Simulation summary

r²SCAN predicts that Si7C5 (space group P31m) has a hole conductivity effective mass (directional harmonic mean) of 0.556 m0, an arithmetic mean of the Voigt and Reuss shear moduli of 157.8 GPa, an isotropic Young's modulus in the Voigt–Reuss–Hill (VRH) scheme of 370.2 GPa, a frequency of the highest optical mode at Γ in the computed cell of 809.7 cm⁻¹, an alloy formation energy referenced to the P63/mmc phases of silicon and carbon of -99.30 meV/atom and a Hill-averaged Poisson ratio of 0.173.
HISS+SOC predicts that Mg4KSb3 (space group P4/mmm) (at 2 gigapascals) has a calculated band gap of 1.14 eV.
r²SCAN gives ordered Mg0.25Zn0.75Se (space group R3m) a V/N of 23.6 A^3/atom.
r²SCAN gives Al2NaS3I (space group Cm) (-0.75% isotropic strain within the (001) plane) (remark: without LO-TO splitting) a highest-frequency Γ mode without LO–TO splitting of 489 cm⁻¹.
GGA-PBEsol gives Pt5Rh (space group P4/mmm) a density of states within about 0.4 eV of the Fermi energy of 1.523 states/eV per atom.
r²SCAN predicts that CrLi2OF5 (space group Cm) (at the lattice parameters of Li2MoOF5) has a highest spin moment of any atom of 0.984 μ_B.
r²SCAN gives NiFe (space group Cmmm) a V/N of 11.2 A^3/atom. In the lab, NiFe (P4/mmm) shows a volume of 11.49 Å³/atom (diffraction).
MACE-MPA-0 (machine-learned potential) gives MgCd3Hg2Te6 (space group P3m1) (+3.6% uniaxial strain along [1-100]) a V/N of 37.0 A^3/atom.
r²SCAN predicts that MgZn2S2Se (space group I-4m2) has an average κL at room temperature of 12.29 W/(m K), a phonon thermal conductivity κph in the plane normal to c at room temperature of 13.79 W/(m K) and a lattice thermal conductivity (κxx + κyy + κzz)/3 at room temperature with one isotope per element of 12.73 W/(m K).
TPSS gives ordered Sc0.25Ga0.5Al0.25N (space group Cmmm) a formation energy per atom of -0.86 eV atom⁻¹.
r²SCAN predicts that ZnAgMg (space group I4mm) (at the lattice parameters of MgRhZn) has an intrinsic resistivity at 300 K of 4.4 μΩ cm.
OFR2 predicts that SrNa2SiO4 (space group I-42m) has a formation energy per atom of -2.48 eV atom⁻¹.
DFT-LDA gives Bi2CaS4 (space group R-3m) a lowest Γ-point phonon frequency excluding acoustic modes (imaginary reported as negative) of 35.93 cm⁻¹.
optB88-vdW gives InTl2CsCl6 (space group R3) (at the lattice parameters of CsK2InCl6) (remark: doubtful: the result may owe much to the strain of another method's geometry) a calculated Eg^dir of 3.498 eV.
r²SCAN predicts that Al4Ru2Ti3Sc3 (space group I4/mmm) (shear strain of +6.75% between the [100] and [001] directions) has a lowest Γ-point phonon frequency excluding acoustic modes (imaginary reported as negative) of 119.8 cm⁻¹.
GGA-PBEsol predicts that Sn2Ge7Si3 (space group P3m1) (shear strain of +1.5% between the [1-100] and [11-20] directions) has a lowest Γ-point phonon frequency excluding acoustic modes (imaginary reported as negative) of 34.70 cm⁻¹.
GGA-PBEsol gives InSrNaF6 (space group P312) a V/N of 15.9 A^3/atom.
r²SCAN gives Al4Cu2AgIr (space group Cmm2) an intrinsic resistivity at 300 K of 27.0 μΩ cm.
HISS gives NbLi3Se2Te2 (space group Cmm2) (remark: without LO-TO splitting) a highest-frequency Γ mode without LO–TO splitting of 400 cm⁻¹.
DD-RSH-CAM gives WY6O12 (space group R-3) (ε = +2.4% along [0001], all other strain components zero) a calculated Eg^dir of 6.138 eV.
PET-MAD-S 1.6 (machine-learned potential) gives AgMgBr3 (space group R-3) (remark: without LO-TO splitting) a highest-frequency Γ mode without LO–TO splitting of 269 cm⁻¹.
GGA-PBEsol gives ScY3Mg2 (space group P4/mmm) (uniaxial [100] strain of +3%) (remark: without LO-TO splitting) a highest-frequency Γ mode without LO–TO splitting of 224 cm⁻¹.
GGA-PBEsol predicts that Mg3BiI3 (space group Pm) has a formation energy per atom of -0.78 eV atom⁻¹.
PET-OMAD-S+D3(BJ) (machine-learned potential) gives Ag2HgGeSe3Te (space group Cm) (at 4 GPa) a lowest Γ-point phonon frequency excluding acoustic modes (imaginary reported as negative) of 22.12 cm⁻¹.